{"compound": "4H-SiC (10-10) surface", "system": "10.7 Å film, hydrogen-capped", "method": "PBE", "ionization potential [eV]": 4.99}
{"compound": "In3NAs2 (11-20) surface", "space_group": "P3m1, #156", "system": "6.0 Å film", "method": "LDA", "ionization potential [eV]": 5.08}
{"compound": "rhombohedral Al4C3 (11-20) surface", "system": "6.7 Å film", "method": "PBEsol", "ionization potential [eV]": 4.79}
{"compound": "Sb2Se3", "space_group": "Pnma, #62", "system": "free-standing 2D crystal, 2 layers", "method": "RPBE+D3", "ionization potential [eV]": 4.67, "expt.": "Sb2Se3 (orthorhombic, Pbnm setting, Pnma): ionisation energy 5.13 eV ((100) face, XPS valence band edge and secondary electron cut-off)"}
{"compound": "hexagonal La2O3 (0001) surface", "system": "18.1 Å film", "method": "PBEsol", "ionization potential [eV]": 5.51}
{"compound": "ThGeO4 (001) surface", "space_group": "I41/a, #88", "system": "14.3 Å film", "method": "r2SCAN", "ionization potential [eV]": 7.04}
{"compound": "BiAlS3", "space_group": "P3m1", "system": "sheet, 1 layer", "method": "r²SCAN+D4", "remark": "doubtful", "ionization potential [eV]": 5.24}
{"compound": "tetragonal Sr2MgWO6 (100) surface", "system": "5.6 Å film", "method": "PBEsol", "ionization potential [eV]": 4.95}
{"compound": "SnSi3", "space_group": "P2/m", "system": "(100) surface, 5.7 Å film, hydrogen-capped", "method": "LDA", "ionization potential [eV]": 4.99}
{"compound": "HfSnO4 (010) surface", "space_group": "P21/c, #14", "system": "9.6 Å film", "method": "HSE06@PBE", "ionization potential [eV]": 9.10}
{"compound": "Al3InAsSb3", "space_group": "R3m", "system": "(11-20) surface, 8.7 Å film", "method": "HSEsol", "ionization potential [eV]": 5.03}
{"compound": "InBP2 (11-20) surface", "space_group": "P3m1, #156", "system": "7.3 Å film", "method": "PBE", "ionization potential [eV]": 4.84}